First-principles data

Q: What does PBE give for HfTaSi (Amm2)?
A: The density of states within about 0.2 eV of the Fermi level is 0.709 states/eV per atom.

Q: What does PBE give for InMnNi₂(110) surface (Fm-3m) (8.6 Å slab)?
A: The density of states within about 0.2 eV of the Fermi level is 0.662 states/eV per atom, the spin polarisation near the Fermi level is -23.45 % and the largest spin moment on one atom is 3.721 μB.

Q: What does vdW-DF-cx give for MoTaW (Amm2)?
A: The density of states within about 0.2 eV of the Fermi level is 0.470 states/eV per atom.

Task: estimate the WC result for Ti4CN3 (P4/mmm).
Answer: density of states within about 0.2 eV of the Fermi level 0.379 states/eV per atom

Q: What does optB88-vdW give for the (100) surface of BaSi (Cmcm) (9.9 Å film)?
A: The density of states within about 0.2 eV of the Fermi level is 0.688 states/eV per atom.

Task: estimate the r2SCAN+rVV10 result for the (001) surface of Ta3Nb2 (C2/m) (15.4 Å film).
Answer: density of states within about 0.2 eV of the Fermi level 1.096 states/eV per atom

Task: estimate the PBE result for Fe₂Ni₃(001) surface (Immm) (12.6 Å slab).
Answer: density of states within about 0.2 eV of the Fermi level 0.977 states/eV per atom, spin polarisation near the Fermi level -70.20 % and largest spin moment on one atom 2.705 μB

Task: estimate the r2SCAN result for CrB-type BTa.
Answer: density of states within about 0.2 eV of the Fermi level 0.200 states/eV per atom and mean Fermi velocity 6.616 10⁵ m/s

Q: What does PBEsol give for Ge₂Pt(010) surface (Pnnm) (9.3 Å slab)?
A: The density of states within about 0.2 eV of the Fermi level is 0.607 states/eV per atom.

Task: estimate the rev-vdW-DF2 result for a 2D form of As₂I₂MoTa (Cm) (number of layers: 2).
Answer: density of states within about 0.2 eV of the Fermi level 0.418 states/eV per atom

Q: What does PBE give for the (0001) surface of dhcp Co (P63/mmc) (14.1 Å film)?
A: The density of states within about 0.2 eV of the Fermi level is 0.897 states/eV per atom, the spin polarisation near the Fermi level is -64.89 % and the largest spin moment on one atom is 1.761 μB.

Task: estimate the PBE+D3(BJ) result for a 2D form of Nb₅S₈ (C2/m) (number of layers: 2).
Answer: density of states within about 0.2 eV of the Fermi level 0.336 states/eV per atom

Task: estimate the PBEsol result for the (100) surface of RuC2 (Pmmn) (5.1 Å film) (remark: doubtful: the cells may differ in a second way, such as a distortion that only some of them made, so their differences needn't come from the stated change).
Answer: density of states within about 0.2 eV of the Fermi level 0.627 states/eV per atom

When CaCo2P2 (I4/mmm) is measured, the ordered moment is 0.32 μB (collapsed tetragonal, powder, for Co, neutron diffraction).
Q: What does LDA give for CaCo₂P₂ (I4/mmm)?
A: The density of states within about 0.2 eV of the Fermi level is 0.566 states/eV per atom, the spin polarisation near the Fermi level is 25.23 % and the largest spin moment on one atom is 0.535 μB.

Task: estimate the PBEsol result for AlCoCu(110) surface (F-43m) (5.8 Å slab).
Answer: density of states within about 0.2 eV of the Fermi level 0.918 states/eV per atom, spin polarisation near the Fermi level -53.75 % and largest spin moment on one atom 1.290 μB

Task: estimate the PW91 result for CGeNbSi(11-20) surface (P3m1) (5.5 Å slab) (remark: doubtful).
Answer: density of states within about 0.2 eV of the Fermi level 0.348 states/eV per atom